Computed values

LiFeSi₂O₆ pyroxene(110) in No. 15, 12.6 Å film; SevenNet-0 (machine-learned potential) (remark: not the ground state); surface energy per unit area: 0.56 J m⁻²
antifluorite Mg₂C, Ge_Mg, 1 in 32; HSE06 (remark: doubtful); computed maximum gap around the Fermi energy: 1.289 eV; total spin magnetic moment of the cell: 0.500 Bohr magnetons; maximum local spin moment: 0.050 Bohr magnetons
Y2FeCo3 in P63/mmc, (10-10) surface, 4.4 Å film; GGA-PBEsol; mean nearest-neighbour distance: 2.471 Å; film thickness t from the outermost nuclear positions: 3.287 Å; shortest interatomic distance: 2.244 Å
WMo₄S₄Se₆ in No. 8; rVV10; computed energy band gap: 0.83 eV
Sn₂GeSe₃(112̄0) in No. 156, 4.1 Å film; r²SCAN; computed energy band gap: 1.28 eV
zinc blende BaS; AM05; volume: 42.7 Å³/atom; vs experiment: BaS (Fm-3m): volume 32.58 Å³/atom (diffraction)
ScZrInGa in No. 99; TASK; computed energy band gap: 0.00 eV
Sc₂HfNiCu₂Al₃(010) in No. 38, 17.9 Å film; mBEEF (remark: doubtful: it includes the strain energy of another functional's geometry); surface energy per unit area: 1.72 J m⁻²
Hf2S in P-3m1; r²SCAN; DOS near EF (about ±0.2 eV): 0.252 states/eV per atom; mean Fermi velocity ⟨vF⟩: 5.350 10⁵ m/s
GaAl₅As₅Sb in No. 156, neutral Al_Ga, 48-atom cell, from the pure elements; MACE-MPA-0 (machine-learned potential); formation energy: -0.21 eV
PdCrO₄(110) in No. 109, 8.9 Å film; MGGAC; magnetic moment per atom: 0.17 μ_B/atom
KAgF3 in Pnma, (100) surface, 6.2 Å film; AM05; DOS near EF (about ±0.2 eV): 0.205 states/eV per atom
Hf₂TaSSe₅ in No. 8; r²SCAN+D3(BJ); volume: 23.6 Å³/atom
NbNiGe(010) in No. 62, 3.7 Å film; r²SCAN+rVV10; surface energy per unit area: 2.37 J m⁻²
RbLi₂BiCl₆ in No. 148, Si_Bi, 1 in 4; PET-OMat-S (machine-learned potential); substitutional energy: 1.06 eV
Sc₃MoN₄ in No. 13, neutral V_Mo, 32-atom cell, from the pure elements; PET-MAD-S 1.6 (machine-learned potential); formation energy: 2.57 eV
Sc₁₀Bi₅Sb₃Te₂ in No. 38; GGA-PBEsol; E_form: -0.90 eV per atom
Ti₅Se₈ in No. 12, neutral V_Ti (site 2 of 3), 26-atom cell; r²SCAN; mean radial displacement of the defect's first coordination shell (positive outward): 0.015 Å; largest host-atom relaxation distance: 0.129 Å
Y3NiLiCuAl3 in P-62c; r²SCAN; DOS near EF (about ±0.4 eV): 0.722 states/eV per atom
HgSe in No. 5; rev-vdW-DF2; lattice parameter c: 9.833 Å; calculated density: 8.772 g/cm^3; vs experiment: HgSe (zincblende, F-43m): density 8.27 g/cm³
ordered Sc₀.₄In₀.₆N in No. 160; PET-OMAD-S (machine-learned potential) (remark: without LO-TO splitting); ω_max(Γ): 646 cm⁻¹
La₅Ru₂Zn in No. 69, neutral Nᵢ, 32-atom cell, from the pure elements; r²SCAN; formation energy: -1.71 eV
LuScB₂O₆ in No. 148, neutral V_Sc, 40-atom cell, from the pure elements; HSE06 (remark: doubtful: it includes the strain energy of another functional's geometry); formation energy: 16.69 eV
Ba₂CaB₂Se₃S₃ in No. 1; r²SCAN; conduction-band effective mass: 0.86 m0
Cu₂CdSnS₃Se in No. 8; HSE06 (remark: doubtful); computed maximum gap around the Fermi energy: 0.978 eV
L12 NbRu3 in Pm-3m, Cr substituting for Nb, 1 in 8; SevenNet-0 (machine-learned potential); substitutional energy: 0.76 eV
Ga4AlN4P in Imm2, neutral N-on-P antisite, 50-atom cell, from the pure elements; r²SCAN+D3(BJ)+SOC (remark: doubtful: it includes the strain energy of another functional's geometry); formation energy: -1.82 eV
Cd₃HgSe₂Te₂ in No. 6; r²SCANh; computed maximum gap around the Fermi energy: 0.609 eV; computed ε(lowest unoccupied) − ε(highest occupied): 0.609 eV
BaMgGa₃(100) in No. 119, 13.5 Å film; HISS (remark: doubtful: it includes the strain energy of another functional's geometry); surface energy per unit area: 0.81 J m⁻²
ZrNbNO₃ in No. 4; GGA-PBEsol; lowest ω_opt(Γ) (< 0 if imaginary): 131.9 cm⁻¹
TiMo4 in R-3m, (0001) surface, 4.5 Å film; EAM (force field); surface energy per unit area: 2.79 J m⁻²
Fr2TlRhF6 in Fm-3m, (110) surface, 9.8 Å film; TM; E_vac − E_VBM: 4.59 eV